{"compound": "BaMnCoP₂", "system": "slab cut parallel to the (100) plane, about 8 Å thick, with Ti for the outermost Mn", "method": "DFT (PBEsol)", "mean density of states in a window of roughly ±0.2 eV centred on EF [states/eV per atom]": 0.748, "spin polarization near EF [%]": 2.81, "maximum spin magnetic moment on a single atom [μ_B]": 1.647}
{"compound": "Cs₂Rb₂RhO₄", "space_group": "Cm", "method": "TASK", "net magnetization [μ_B/atom]": 0.33}
{"compound": "AgNCO", "space_group": "Cmcm", "system": "Sc-for-Ag substitution, 12.5% Sc", "experiment": "undoped AgNCO (Cmcm): optical gap = 4.0 eV (optical)", "method": "HSE06 hybrid DFT", "computed largest gap near EF [eV]": 1.699, "computed ε(lowest unoccupied) − ε(highest occupied) [eV]": 0.985}
{"compound": "MnSnSb₂O₈", "space_group": "Cmmm", "method": "DFT-LDA", "remark": "not the ground state", "mean density of states in a window of roughly ±0.4 eV centred on EF [states/eV per atom]": 0.171, "spin polarization near EF [%]": 79.35, "maximum spin magnetic moment on a single atom [μ_B]": 4.487}
{"compound": "BeAg₂SiSe₄", "space_group": "I4̄", "method": "HSE06 hybrid DFT", "atomic volume [Å³ per atom]": 22.4}
{"compound": "MgCd₂HgTe₄", "space_group": "Amm2", "system": "neutral Te vacancy defect (next to 2 Cd and 2 Mg), 32-atom cell, from the pure elements", "method": "DFT-LDA", "remark": "doubtful: it includes the strain energy of another functional's geometry", "formation energy [eV]": 3.05}
{"compound": "NiPdSi", "space_group": "P6̄2m", "method": "HSEsol", "computed energy band gap [eV]": 0.00}
{"compound": "TiAu₂Al(110) slab", "space_group": "P4/mmm", "system": "4.3 Å film", "method": "DFT (PBEsol)", "maximum spin magnetic moment on a single atom [μ_B]": 0.862}
{"compound": "ilmenite-type ZnSiO₃", "method": "HISS", "computed energy band gap [eV]": 7.14}
{"compound": "SrTcO₃", "space_group": "C2/m", "method": "HSEsol", "computed largest gap near EF [eV]": 1.589, "computed ε(lowest unoccupied) − ε(highest occupied) [eV]": 1.589}
{"compound": "Ti₃AuC", "space_group": "Pm3̄m", "system": "neutral C vacancy defect, 40-atom cell", "method": "PBEsol+DMFT", "maximum long-time d-shell magnetic moment in the paramagnetic phase [μ_B]": 0.209, "largest instantaneous d-shell magnetic moment [μ_B]": 1.627}
{"compound": "CuAlTe2", "space_group": "I-42d", "system": "Sn substituting for Cu, 1 in 10", "method": "DFT (PBEsol)", "remark": "doubtful", "ΔE_sub [eV]": 2.15}